Calculated properties

rev-vdW-DF2 run on HfPdIn (space group P31m), Hg substituting for In, 1 in 9 finished: electronic density of states near the Fermi level (within about 0.4 eV) = 0.491 states/eV per atom
HSE06 run on Zn4Ge4SiAs7 (space group P1), close pair (remark: doubtful: it includes the strain energy of another functional's geometry) finished: binding energy E_b of the defect pair (negative for attraction) = -0.136 eV
r2SCAN run on Sr₂TeBr₂ (space group R-3m, No. 166) finished: hole effective mass (harmonic mean over directions) = 0.768 m_0
PBEsol run on Hf₂Co₄Ga₃ (space group C2/m, No. 12) finished: electronic density of states near the Fermi level (within about 0.2 eV) = 0.499 states/eV per atom, spin polarisation of the electronic states near the Fermi level = 43.28 %, highest spin moment of any atom = 0.478 μ_B
HSE12 run on NiAs-type aluminum phosphide, (10-10) surface, thickness t = 9.3 Å finished: theoretical VBM–CBM gap = 0.00 eV [measured: bulk AlP (F-43m): band gap 2.45 eV (300 K, indirect absorption edge)]
HSE06 run on PdAl₆Ge₂ (space group P31m, No. 157), V_Al⁰ (12-fold site), 27-atom simulation cell, with respect to the elemental phases (remark: doubtful: it includes the strain energy of another functional's geometry) finished: formation enthalpy = 0.24 eV
N12-SX run on TiRhAs (space group F-43m), (110) surface, 4.1 Å film finished: theoretical lowest direct band-gap energy E_dir = 1.095 eV
HSE12 run on In₃Al₂N₂P₃ (space group R3m, No. 160), (11-20) surface, thickness t = 3.8 Å finished: theoretical VBM–CBM gap = 3.10 eV
PBEsol+DMFT run on CrIr₃ (space group P6₃/mmc, No. 194), Ir_Cr⁰, supercell size: 24 atoms finished: maximum dynamically screened moment of a d shell in the paramagnetic state = 0.593 μ_B, largest instantaneous d-shell moment m_inst = 2.133 μ_B
r²SCAN+SOC run on HfTi4C2N3 (space group R3m), neutral Ti vacancy (site 4 of 4), 40-atom cell finished: electronic density of states near the Fermi level (within about 0.4 eV) = 0.274 states/eV per atom
r2SCAN run on HfTiMoNi, (110) film, ~9 Å thick, outermost Ni replaced by Pt finished: electronic density of states near the Fermi level (within about 0.2 eV) = 0.803 states/eV per atom
LDA run on RbAu₂PSe₄ (space group I222, No. 23), (100) surface, thickness t = 12.8 Å finished: ionization energy = 4.61 eV
MS0 run on BaPd₂Al (space group R-3m, No. 166), V_Ba⁰, 52-atom simulation cell, with respect to the elemental phases (remark: doubtful: it includes the strain energy of another functional's geometry) finished: formation enthalpy = 2.93 eV
r²SCAN-L run on CaPd₂Au₄ (space group I4/mmm, No. 139), (101) surface, thickness t = 12.7 Å finished: theoretical VBM–CBM gap = 0.00 eV
HSE12+SOC run on BaSO4 (space group Pnma), (100) surface, 4.4 Å film finished: theoretical VBM–CBM gap = 7.04 eV
r²SCAN+SOC run on BaSrCdPBi (space group Cmc2₁, No. 36) (remark: doubtful: the gap is so narrow that the bands may be inverted) finished: hole effective mass (harmonic mean over directions) = 0.232 m_0
HISS run on ScMnCo₂C (space group P2/m, No. 10), V_C⁰, supercell size: 30 atoms finished: electronic density of states near the Fermi level (within about 0.4 eV) = 0.139 states/eV per atom, spin polarisation of the electronic states near the Fermi level = 10.93 %, total spin magnetic moment of the cell = 34.69 μ_B, highest spin moment of any atom = 3.461 μ_B
SCAN run on AlB2-type yttrium diboride (space group P6/mmm, No. 191), Cl_B, 1 of 16 replaced finished: electronic density of states near the Fermi level (within about 0.4 eV) = 0.265 states/eV per atom
HSE06 run on Y₃BiO₆ (space group R-3, No. 148), In_Y, 1 of 12 replaced finished: energy of substitution = 5.63 eV
LDA run on Na₂ZrGe₂O₇ (space group P-1, No. 2), S_O (site 4 of 7), 1 of 14 replaced (remark: doubtful: it includes the strain energy of another functional's geometry) finished: energy of substitution = 2.90 eV
HISS run on La₂Ni₃PtSi₂Ge₂ (space group I2₁2₁2₁, No. 24) finished: theoretical VBM–CBM gap = 0.00 eV
PET-OMat-S (machine-learned potential) run on AgCd2GaSe4 (space group Fmm2) finished: average volume per atom = 27.8 Å^3/atom
PBEsol run on Co5Al (space group P-62m), (10-10) surface, 7.4 Å film finished: surface energy per unit area = 2.93 J/m^2
HSE06 run on Ga₄NAs₂Sb (space group I-42m, No. 121) finished: theoretical VBM–CBM gap = 1.03 eV